First-principles data

formula	symmetry	case	method	remark	result	expt.
(010) ordered Ga0.5Al0.5N surface	Cm	4.7 Å film	MACE-MPA-0+D3(BJ) (machine-learned potential)	-	surface energy per unit area 2.33 J m⁻²	-
AlIn5As6	Pmm2	-	PET-OMat-S (machine-learned potential)	-	G_VRH 27.46 GPa; polycrystalline Young's modulus (Hill) 69.77 GPa; frequency of the highest optical mode at Γ in the computed cell 323.5 1/cm; polycrystalline Poisson's ratio ν (Hill average) 0.270; empirically predicted hardness HV 4.147 GPa; isotropic aggregate VP 4.137 km s⁻¹	-
(111) fluorite-type CoSi2 surface	Fm-3m	18.4 Å film	r2SCAN	-	surface energy per unit area 1.68 J m⁻²	-
SnSSe	C2/m	sheet, 2 layers	HSE06	-	calculated bandgap energy 1.53 eV	SnSSe (alloy, P-3m1): band gap = 1.59 eV (nanostructure, diffuse reflectance)
(11-20) ordered Mg0.2Cd0.8Se surface	R3m	4.4 Å film	PBE	-	E_vac − E_CBM 3.81 eV	-
PbSb2O6	P-31m	neutral H interstitial, 27-atom cell, from the pure elements	LAK	doubtful: it includes the strain energy of another functional's geometry	E_f 1.45 eV	-
(100) ordered Zr0.5Ti0.5O2 surface	Pmn2_1	3.9 Å film	HSE06	-	calculated min. direct gap 5.949 eV	bulk Zr0.5Ti0.5O2 (alloy, Pbcn): band gap = 3.65 eV (diffuse reflectance at room temperature)
Si3Ge	P-4m2	-	PET-OMAD-S (machine-learned potential)	-	bulk modulus 82 GPa	-